Simulation summary

β-TiLi2O3 [C2/c] (-1% biaxial strain in the (100) plane) was studied in GGA-PBEsol, where its calculated smallest direct gap equals 3.222 eV.

c-Na3PS4 (+1.5% uniaxial strain along [111]) was studied in optB88-vdW, where its energy relative to the unstrained cell equals -1.498 meV/atom and its uniaxial stress, positive in tension equals -0.115 GPa.

Within GGA-PBE, 2H-ZnS (-1% biaxial strain in the (0001) plane) is found to have a calculated band gap of 2.09 eV. Measurements on unstrained ZnS (2H, P63mc) find a band gap of 3.91 eV (2 K, gap at Gamma).

cadmoselite (CdSe) (-1% uniaxial strain along [0001]) was studied in HSE06@PBE, where its calculated smallest direct gap equals 1.328 eV. In experiments on unstrained CdSe (hexagonal, P63mc), the band gap is 1.7 eV.

VLaO3 [Pnma] (+1% biaxial strain in the (001) plane) was studied in GGA-PBE, where its volume equals 12.4 Å³ per atom. Experiment gives unstrained VLaO3 (Pnma) a volume of 12.11 Å³/atom (diffraction).

W2CsS6 [Fd-3m] was studied in GGA-PBE, where its density equals 4.591 g/cm³, its mean distance to the nearest neighbour equals 2.544 Å, its lattice constant a equals 12.61 Å and its mean distance from the S site to its 2 nearest neighbours equals 2.373 Å.

Within MACE-MPA-0 (machine-learned potential), Zn2CdO3 [P6_3mc] is found to have an energy of formation of -1.39 eV per atom.

In2Ga [P-62m] was studied in GGA-PBE (remark: doubtful: it includes the strain energy of another functional's geometry), where its energy of formation equals 0.03 eV per atom.